DFT results

crystal	space group	case	expt.	method	remark	result
Sc6GeS5	C2/m	(131) surface	-	DFT (r2SCAN)	-	surface energy γ 0.7 J m-2
alpha-La(0001) surface	-	slab: large	-	DFT (r2SCAN)	-	adsorption energy E_ads of H at the r2SCAN level -0.87 eV; energy of adsorption of CH3 (r²SCAN meta-GGA) -0.04 eV; r2SCAN adsorption energy of H relative to that of CH3 -0.84 eV
Nb5Ge	Cmmm	interstitial H	-	DFT (r2SCAN)	-	interstitial hydrogen binding energy 0.42 eV; volume occupied by a single inserted H atom 2.8 Å3; ΔM_tot of the cell on adding one H atom 0.00 μB
Tl2MgC2O6	R-3, #148	-	-	DD-RSH-CAM	-	computed band gap energy Eg from DD-RSH-CAM 4.62 eV
Sc6Ir2O	P21/c	-	-	DFT (r2SCAN)	-	mean atomic volume 19 Å³ per atom
β-MoB2	R-3m, #166	-	bulk modulus = 314 GPa (powder, synchrotron XRD in diamond anvil cell to 24.1 GPa)	r2SCAN+rVV10	-	bulk elastic modulus 315 GPa
AlSr11Ba24O36	Pm, #6	-	-	r2SCAN0	-	E_f -2.8 eV/atom
B2 AlCo	Pm-3m, #221	-	-	DFT (r2SCAN)	-	average vacancy-set energy 1.71 eV
HP3-SiS2	-	neutral vacant silicon site (VSi), Si-rich	-	r2SCAN+rVV10	-	defect formation energy 4.8 eV
CeOs3B2	P6/mmm	-	-	DFT (r2SCAN)	-	E_f -0.4 eV/atom
SnGa4O8	C2/m, #12	-	-	DFT (r2SCAN)	-	mass density 5.81 g/cm³; ΔE vs. competing phases 10 meV/atom; cohesive energy per atom 4.90 eV/atom
Al2PtNi	P4/mmm, #123	-	-	DFT (r2SCAN)	-	spin polarization P of the electric current (P < 0 for minority spin) 0.00 %; ωp,min over all directions 6.70 eV; ωp (maximum over directions) 7.29 eV; product of bulk resistivity and electron mean free path 8.4 10⁻¹⁶ Ω m²; best-axis resistivity scaling figure of merit ρ0 × λ 8.3 10⁻¹⁶ Ω m²; resistivity–mean free path product along the least favorable axis 8.8 10⁻¹⁶ Ω m²
AgTi4C3	P6_3/mmc, #194	-	-	DFT (r2SCAN)	-	computed band gap 0.0 eV
MnN2O6	Pa-3, #205	-	-	r2SCAN+rVV10	-	bulk elastic modulus 36 GPa
Ga4GeSb2Se	I-42m, #121	nickel at an interstitial site (Ni_i)	-	r2SCAN, against HSE06's band edges	-	donor ionization energy 0.42 eV; min(ET − EV, EC − ET) for the deepest defect level 0.24 eV
Ti6ZnSb	P-6m2	(10-10) surface	-	DFT (r2SCAN)	-	surface energy γ 1.6 J m-2
AuYTe2(001) surface	P-42_1m, #113	slab: large	-	RPBE	-	O adsorption energy (RPBE) 0.792 eV; OOH adsorption energy using the revised PBE functional of Hammer, Hansen and Nørskov 3.61 eV; RPBE adsorption energy difference ΔE_O − ΔE_OOH -2.82 eV
Ni3Si4	R-3m	(10-14) surface	-	DFT (r2SCAN)	on (10−14), S next to Si, H to Ni	energy barrier for H2S dissociation from the molecularly adsorbed state (r²SCAN) 0.16 eV; ETS for H2S dissociation in r2SCAN -0.42 eV
SnMg2Gd	P4/mmm, #123	-	-	DFT (r2SCAN)	-	bulk elastic modulus 54 GPa
Pt5HgP	P4/mmm	-	-	RPBE	-	O adsorption energy (RPBE) 0.18 eV
Hf2Lu2O7 pyrochlore	-	-	-	DFT (r2SCAN)	-	shear modulus G 103 GPa; modulus of elasticity in tension 261 GPa
ThGeO4	I41/amd	-	-	HSE06 (on a learned potential's structures, which DFT didn't relax again where its forces were small, with any size correction from that potential's own relaxations, and in HSE06's lattice)	-	Em (Cu_i, lowest-barrier path, HSE06) 0.027 eV
Sr6CdHfB6O18	R-3, #148	-	-	hybrid DFT (HSE06)	-	computed direct gap Eg^dir 6.09 eV; computed SOC-corrected band gap 6.01 eV
HfAl7Ag8Te16	I-4, #82	-	-	DFT (PBEsol)	-	E_f -0.3 eV/atom
chalcopyrite AlAgSe2	-	-	-	r2SCAN+rVV10	-	E_form of the lowest-energy stoichiometric antisite pair 1.83 eV
ordered Ba0.5Sr0.5HfO3(100) surface	Fm-3m, #225	-	-	DFT (r2SCAN)	-	H adsorption energy at an anion site 1.29 eV
TmCuMo2O8	P2/c	(100) surface	-	DFT (r2SCAN)	4f levels left out	E_vac − E_VBM 5.4 eV
Ca2MoO4	Pbca	-	-	r2SCAN+U	-	volumetric strain ΔV/V0 due to filling with Li 7.7 %; mean lithium intercalation potential 0.64 V; energy of the Li-filled structure relative to competing phases 143 meV/atom; number of Li atoms inserted per formula unit 1; mean binding energy of lithium atoms in the host's interstices 0.64 eV
zinc-blende InAs(110) surface	F-43m, #216	-	-	RPBE	relaxed again to a volume 9% larger than its try's	O adsorption energy (RPBE) 1.22 eV; CO adsorption energy using the revised PBE functional of Hammer, Hansen and Nørskov -0.05 eV; RPBE adsorption energy difference ΔE_O − ΔE_CO 1.28 eV
Nb3N2(01-12) surface	R-3c, #167	-	-	DFT (r2SCAN)	-	surface energy γ 2.4 J m-2
In2Zr4N(001) surface	I4_1/amd, #141	-	-	DFT (r2SCAN)	-	work function φ 3.9 eV
dolomite-type BaTiB2O6	-	-	-	DFT (r2SCAN)	-	E_f -3.1 eV/atom